DFT results

r2SCAN+SOC gives CaCuPt3Sr in R3m a theoretical E_gap of 0.00 eV.
PET-OMAD-S (machine-learned potential) gives CN3V2W2 in Pmm2 a volume per atom of 9.4 A^3/atom.
DFT-r2SCAN predicts that MgOSc3 in Pm-3m has a DOS within ~0.2 eV of EF of 0.520 states/eV per atom.
DFT-r2SCAN gives F5PdRb2 in P4/mmm (P = 2.5 GPa) a lattice parameter a of 5.795 Å, a c-axis lattice parameter of 4.185 Å, a mass density of 4.399 g/cm^3, a mean nearest-neighbour distance of 2.207 Å, a smallest first-neighbour distance of rubidium of 2.898 Å and a maximum distance from Rb to its first-shell neighbors of 2.930 Å.
DFT-PBEsol gives ilmenite-type LiNbO3 in R-3 (+2% biaxial strain in the (11-20) plane) a ΔE vs. the undeformed cell of 3.940 meV/atom and an average of the two in-plane principal stresses (tension taken as positive) of 2.736 GPa.
In experiments on Au (Fm-3m), a = 4.08 Å (fcc) and the density is 19.3 g/cm³ (native gold). DFT-r2SCAN gives gold a lattice parameter a of 4.127 Å, a mass density of 18.61 g/cm^3, a mean nearest-neighbour distance of 2.918 Å and a shortest distance between gold and a neighbouring atom of 2.918 Å.
MACE-MPA-0 (machine-learned potential) predicts that Ba6S2Se3Te in C2/m has a G_VRH of 22.97 GPa, an E_Hill of 57.70 GPa, a highest Gamma-point phonon wavenumber of the calculated cell of 172.6 1/cm, a ΔH_mix relative to Ba2SeTe (P4/mmm) and Ba2SeS (P4/mmm) of 1.012 meV/atom, a Voigt-Reuss-Hill Poisson ratio ν_VRH of 0.256 and a longitudinal wave velocity of the polycrystalline aggregate of 3.874 km/s.
Experimentally, InMnO3 (hexagonal manganite, P63cm) at ambient pressure has an ordered moment of 3.25 μB (for Mn, 1.5 K, neutron powder diffraction). DFT (LDA) predicts that InMnO3 in P63/mmc (P = 3 GPa) has a DOS within ~0.2 eV of EF of 0.169 states/eV per atom, a spin polarization near the Fermi level of -37.19 % and a maximum spin magnetic moment on a single atom of 3.146 μ_B.
optB86b-vdW predicts that As4In5Sb in I-4m2 (remark: doubtful: it includes the strain energy of another functional's geometry) has a formation energy from the elements of -0.14 eV/atom.
TASK predicts that Mg6GeO8 in Fm-3m has a conduction-band effective mass of 0.45 m_e.
HSE12s+SOC gives Hf2S in P63/mmc a volume per atom of 19.4 A^3/atom.
DFT-HSE06 predicts that Cd3SSe3TeZn2 in Cm (uniaxially strained by +2% along [010], zero transverse strain) (remark: without LO-TO splitting) has a highest Γ-point phonon frequency of 289 1/cm.
DFT-PBEsol predicts that AgCs3K2Sb2 in R-3m (-4.5% (0001) biaxial strain, out-of-plane dimension fixed) has a ΔE vs. the undeformed cell of 23.78 meV/atom and an average of the two in-plane principal stresses (tension taken as positive) of -2.373 GPa.
DFT (LDA) predicts that AlGaTi in P-6m2 (remark: without LO-TO splitting) has a highest Γ-point phonon frequency of 361 1/cm.
DFT-r2SCAN gives B2C2Y in I4/mcm a volume per atom of 10.2 A^3/atom.
DFT-r2SCAN gives InN2Sc in P4/nmm (remark: without LO-TO splitting) a highest Γ-point phonon frequency of 604 1/cm.
BLYP gives KSSeTl in I212121 (remark: doubtful: it relaxed to a cell whose proportions differ from the given one's by over 8%) a formation energy from the elements of -0.75 eV/atom.
r2SCAN+rVV10 gives MoSe4Zr in C2/m a lowest zone-center optical phonon frequency (negative if imaginary) of 76.02 1/cm.
DFT-PBEsol gives Mn4NbTi in F-43m a net spin moment of 0.33 μB per atom.
DFT (LDA) gives AlBi2Ga2P in I-4m2 a volume per atom of 26.6 A^3/atom.
WC gives B2CdO3S3Zr in P1 a theoretical lowest direct bandgap of 2.483 eV.
AM05 predicts that AlHf4Ni in I422 has a volume per atom of 18.4 A^3/atom.
DFT-PBEsol gives As2Cu3Mo in P-4m2 a lowest zone-center optical phonon frequency (negative if imaginary) of 68.41 1/cm.
DFT-r2SCAN predicts that AuClIK in R3m has an εs of 3.8.
DFT-r2SCAN predicts that AgGaS3Zn in Cm (remark: doubtful) has an orientationally averaged effective hole mass (harmonic average) of 1.141 m_e.
DFT-PBEsol predicts that BaBiISr in R3m (remark: doubtful) has an εs of 14.3.
rVV10 predicts that Ga2GeSb2Te7 in P-3m1 (on the lattice of Sc2GeSb2Te7) (remark: doubtful) has a DOS within ~0.4 eV of EF of 0.398 states/eV per atom.
In experiments on unstrained SnO2 (rutile, P42/mnm), the highest zone-centre phonon is 782 cm⁻¹ (single crystal, B2g). DFT-PBEsol gives rutile SnO2 in P42/mnm (+0.8% uniaxial strain along [110]) (remark: without LO-TO splitting) a highest Γ-point phonon frequency of 726 1/cm.
GAM gives zirconium germanate in Cmmm (ε_biax = +3% in the (001) plane) an εs of 55.3.
Measurements on unstrained Ag2CdSiS4 (Pmn21) find a band gap of 2.56 eV (powder, diffuse reflectance). DFT-r2SCAN gives Ag2CdSiS4 in Pmn21 (-0.8% biaxial strain in the (010) plane) a theoretical lowest direct bandgap of 1.529 eV.
optB88-vdW predicts that MoN2Ti in P312 has a formation energy from the elements of -1.19 eV/atom.
PET-OMAD-S (machine-learned potential) predicts that Ti2AuC in P63/mmc has a lowest zone-center optical phonon frequency (negative if imaginary) of 55.59 1/cm.